ordered MnS0.25Se0.75 (space group Cm, #8) was studied in DFT-HSE06 (remark: not the ground state), where its calculated band gap equals 1.7 eV.
BeZnSe2 (space group I-42d, #122) was studied in mBJ, where its calculated band gap equals 3.7 eV.
ordered NbAs0.125P0.875 (space group Cmm2, #35) (at 12 GPa) was studied in rev-vdW-DF2, where its calculated band gap equals 0.0 eV.
Within DFT (LDA), ordered Mg0.2Zn0.8O (space group I4/mmm, #139) is found to have a calculated band gap of 1.2 eV. In the lab, Mg0.2Zn0.8O (wurtzite, P63mc) shows a band gap of 3.58 eV (film, 300 K, UV-Vis transmittance and reflectance).